At the SevenNet-l3i5 (machine-learned potential) level, N3 Ta2 W1 (R32, no. 155) shows a heat of formation of -0.80 eV per atom. According to vdW-DF-C09, MgAl2SiO6 (P-6m2) has a heat of formation of -2.70 eV per atom. At the SevenNet-0 (machine-learned potential) level, Cd1 O6 Sn5 (Pmm2, no. 25) (remark: doubtful: it includes the strain energy of another functional's geometry) shows a heat of formation of -1.25 eV per atom. According to AM05, Al2 Co2 Ti1 W1 (Pm, no. 6) (remark: doubtful: it includes the strain energy of another functional's geometry) has a heat of formation of -0.31 eV per atom. At the PBE level, Co2 Fe3 Ni1 (P4/mmm, no. 123) shows a heat of formation of -0.01 eV per atom. At the RPBE level, Rb4PBr (P-6m2) (remark: doubtful: it includes the strain energy of another functional's geometry) shows a heat of formation of -0.54 eV per atom. At the LDA level, As2 Bi1 P1 Zn3 (P-6m2, no. 187) shows a heat of formation of 0.21 eV per atom. According to PBEsol, Ag2WO4 (Fd-3m) has a heat of formation of -1.21 eV per atom. Experimentally, Ag2WO4 (phase not stated) has a formation enthalpy of -221.2 kcal/mol, or -1.37 eV/atom (298 K). According to PBE, C2 Nb1 Si1 (P3m1, no. 156) (remark: doubtful: it includes the strain energy of another functional's geometry) has a heat of formation of 0.03 eV per atom. According to PBE, Si4 Sn1 (Cm, no. 8) has a heat of formation of 0.09 eV per atom. According to PET-OMAD-S (machine-learned potential), As2 In7 Sb5 (R3m, no. 160) has a heat of formation of -0.09 eV per atom. According to LDA, O8 Ti2 V1 W1 (Pmmm, no. 47) (remark: doubtful: it includes the strain energy of another functional's geometry) has a heat of formation of -2.96 eV per atom. At the PBE level, ZrNbTa2Si4 (Pmmm) (remark: doubtful: it includes the strain energy of another functional's geometry) shows a heat of formation of -0.31 eV per atom. At the SevenNet-l3i5+D3(BJ) (machine-learned potential) level, Al1 B5 N6 (P-6m2, no. 187) shows a heat of formation of -0.76 eV per atom. At the PBEsol level, TiVO4 (I-4m2) (remark: doubtful: it includes the strain energy of another functional's geometry) shows a heat of formation of -2.84 eV per atom. At the RPBE+D3 level, diindium trioxide (R3m, no. 160) shows a heat of formation of -1.44 eV per atom. In the lab, In2O3 (cubic, Ia-3) shows a formation enthalpy of -925.79 kJ/mol (298.15 K). According to PET-OMAD-S (machine-learned potential), a sheet of dibismuth tritelluride has a heat of formation of -0.21 eV per atom. According to MACE-MPA-0 (machine-learned potential), Ba1 Ir1 Mg1 O4 (I4mm, no. 107) has a heat of formation of -1.66 eV per atom. According to rVV10, Ce1 Co4 Si4 Y1 (C2/m, no. 12) (remark: doubtful: it includes the strain energy of another functional's geometry) has a heat of formation of -0.69 eV per atom. At the PBE level, LaOCl (P4/nmm) (remark: doubtful: it includes the strain energy of another functional's geometry) shows a heat of formation of -3.17 eV per atom. In the lab, LaOCl (P4/nmm) shows a formation enthalpy of -1014 kJ/mol (powder, average of published experimental values). According to PBE+U, Mn5 Ni3 O12 (Im-3, no. 204) has a heat of formation of -1.57 eV per atom. According to MACE-MPA-0 (machine-learned potential), Ni3Pt (P-6m2) has a heat of formation of 0.05 eV per atom. According to LDA, I4 Li1 Na3 (P-43m, no. 215) has a heat of formation of -1.45 eV per atom. According to r2SCAN+D3(BJ), C2 Ge1 Sn3 (P6_3mc, no. 186) (remark: doubtful: it includes the strain energy of another functional's geometry) has a heat of formation of 0.70 eV per atom. At the PBE level, Al1 In1 N4 Sc2 (C2/m, no. 12) shows a heat of formation of -1.08 eV per atom. At the PET-MAD-S 1.6 (machine-learned potential) level, Au1 In1 S2 (P3m1, no. 156) shows a heat of formation of -0.35 eV per atom. According to rSCAN, Ir1 Ni1 Si2 (Pmm2, no. 25) has a heat of formation of -0.48 eV per atom. According to WC, Nb1 O8 Ti1 Zr2 (I-4, no. 82) has a heat of formation of -3.24 eV per atom. According to SCAN, Al1 In1 O3 (Cm, no. 8) (remark: doubtful: it includes the strain energy of another functional's geometry) has a heat of formation of -2.46 eV per atom. At the vdW-DF-cx level, Li2CuSb (Fm-3m) shows a heat of formation of -0.25 eV per atom. According to PW91, HfCoNiSi2 (I-4m2) (remark: doubtful: it includes the strain energy of another functional's geometry) has a heat of formation of -0.70 eV per atom. At the r²SCAN level, ScAlGa2O6 (R3) (remark: doubtful: it includes the strain energy of another functional's geometry) shows a heat of formation of -2.82 eV per atom.